compound; symmetry; case; measured; method; remark; result
HfNbCN; P4/mmm; -; -; r²SCAN; -; "density of states within about 0.2 eV of the Fermi energy 0.335 states/eV per atom; Fermi-surface average of vF 8.356 10⁵ m/s"
ZnMgO2; P3m1, trigonal; +3% biaxial strain parallel to (0001), zero out-of-plane strain; Mg0.5Zn0.5O (alloy): band gap 4.5 eV (film, metastable solid solution); HSE06; -; theoretical electronic band gap 3.23 eV
HfTiCN; R3m, rhombohedral; -; -; PBEsol; -; ΔEf -1.47 eV per atom
Bi3SbTe6; Pm; -; -; GFN1-xTB (tight binding); -; average volume per atom 30.3 Å3/atom
Mo2WTaN4; P3m1, trigonal; -; -; PBEsol; -; "lattice parameter a 2.850 angstrom; c 22.87 angstrom; ρ 12.65 g/cm³; mean nearest-neighbour distance 2.172 angstrom; minimum first-shell coordination distance d_min of Mo 2.155 angstrom; longest Mo bond length in the first coordination shell 2.188 angstrom"
W5S6Se4; Cm, monoclinic; -2.4% isotropic strain within the (001) plane; -; PET-OMat-S+D3(BJ) (machine-learned potential); -; average volume per atom 18.0 Å3/atom
STO; Amm2, orthorhombic; pressurized to 1.5 GPa; SrTiO3 (cubic perovskite) at ambient pressure: smallest direct gap 3.75 eV (Γ-Γ); HSEsol; -; theoretical direct band gap 3.607 eV
cubic zinc telluride; -; +0.75% isotropic strain within the (001) plane; unstrained ZnTe (F-43m): band gap 2.26 eV; HSE06; -; theoretical direct band gap 1.900 eV
rhenium ditelluride; R3m, rhombohedral; -; -; LDA; doubtful: it includes the strain energy of another functional's geometry; ΔEf 0.24 eV per atom
Sn2OF2; C2/m, monoclinic; uniaxial [001] strain of -2.25%, laterally clamped; -; HSE06@PBE; doubtful: the k-points may have missed a band edge, or a crossing of bands; theoretical electronic band gap 3.13 eV
Ga3Al2P5; R3m; -; -; PET-OMat-S (machine-learned potential); -; ΔEf -0.50 eV per atom
Sc3AlN4; P4/mmm; -; -; PBEsol; -; "elastic modulus C44 178.8 GPa; Poisson's ratio from the Hill-averaged bulk and shear moduli 0.193; longitudinal acoustic velocity (polycrystalline average) 10.13 km/s; S-wave velocity of the polycrystalline material 6.248 km/s; ΘD (elastic) 934.5 K"
cubic lithium bismuthide; -; -; -; LDA; without LO-TO splitting; top zone-centre optical mode 329 cm⁻¹
B3AsSb2; P3m1, trigonal; -; -; r2SCAN+D3(BJ)-ATM; -; average volume per atom 16.4 Å3/atom
GaAg; Cmmm, orthorhombic; -; -; PBEsol; -; "density of states within about 0.2 eV of the Fermi energy 0.269 states/eV per atom; Fermi-surface average of vF 11.43 10⁵ m/s"
ZnMnS2; P-3m1, trigonal; -; -; r²SCAN; "not the ground state; doubtful: it includes the strain energy of another functional's geometry"; ΔEf -0.84 eV per atom
PdPtRb4F12; R-3m, rhombohedral; -2.4% biaxial strain parallel to (0001), zero out-of-plane strain; -; PBEsol; -; theoretical direct band gap 1.484 eV
chromium diselenide; -; atomically thin sheet, +4% in-plane uniaxial strain perpendicular to the shortest lattice vector; -; PBE; -; "density of states within about 0.2 eV of the Fermi energy 0.787 states/eV per atom; electron spin polarization in an energy window around EF 84.35 %; highest spin magnetic moment among all atomic sites 2.385 Bohr magnetons; energy difference ΔE with respect to the unstrained lattice 7.741 meV per atom; uniaxial membrane stress (negative in compression) 1.687 N/m"
Ti5SiN8; F-43m, cubic; +1% isotropic strain within the (001) plane; -; GFN1-xTB (tight binding); -; "energy difference ΔE with respect to the unstrained lattice 1.517 meV per atom; average of the two in-plane principal stresses (tension taken as positive) 2.592 GPa"
InGa4P5; R3m; at 0.5 GPa; -; PBE; -; theoretical electronic band gap 0.90 eV
Cu3AgO2; Cmce, orthorhombic; ε_[100] = +2%, uniaxial; -; PBEsol; doubtful; "cell parameter along the b axis 6.765 angstrom; c 8.423 angstrom"
L12 GaPt3; Pm-3m, cubic; -; a = 3.892 Å (γ', AuCu3 type); PBEsol; -; "ρ 18.52 g/cm³; mean nearest-neighbour distance 2.748 angstrom; lattice parameter a 3.887 angstrom; average nearest-neighbor distance at the 12-coordinate Ga site 2.748 angstrom"
cesium lead tribromide; I4/mcm, tetragonal; -; CsPbBr3 (Pnma): volume 39.66 Å³/atom (293 K, diffraction); PET-MAD-S 1.6 (machine-learned potential); -; average volume per atom 40.6 Å3/atom
HgAgAsS3; Cc, monoclinic; +1% isotropic strain within the (001) plane; unstrained HgAgAsS3 (Cc): volume 21.86 Å³/atom (diffraction); PET-OMat-S (machine-learned potential); -; average volume per atom 23.9 Å3/atom
Fe2Mn2N; Cmmm, orthorhombic; ε_[001] = -2.25%, uniaxial; -; PET-OMat-S (machine-learned potential); -; average volume per atom 10.3 Å3/atom
WReSe4; P21/m; on the lattice of WReS4; -; rev-vdW-DF2; -; density of states within about 0.4 eV of the Fermi energy 0.345 states/eV per atom
Al2InSb3; P3m1, trigonal; -; -; PBEsol; -; average volume per atom 30.7 Å3/atom
AlCuCo; P3m1, trigonal; -; -; EAM (force field); doubtful: it relaxed to a cell whose proportions differ from the given one's by over 8%; "elastic modulus C44 25.55 GPa; Poisson's ratio from the Hill-averaged bulk and shear moduli 0.338; longitudinal acoustic velocity (polycrystalline average) 4.413 km/s; S-wave velocity of the polycrystalline material 2.186 km/s; ΘD (elastic) 309.8 K"
TiSi; Cmmm; +2% biaxial strain in the (100) plane; -; PBEsol; doubtful; energy difference ΔE with respect to the unstrained lattice 6.868 meV per atom
HfNbS4; -; sheet, +2.4% uniaxial strain along a shortest lattice vector; -; PBEsol; -; vacuum work function 5.46 eV
Cr4BaO8; R-3, rhombohedral; -; -; PBE+U; -; "lattice parameter a 5.096 angstrom; c 23.18 angstrom"
BaGeO3; P212121; -; -; WC; -; relative energy vs. the Pm-3m polymorph -84.12 meV per atom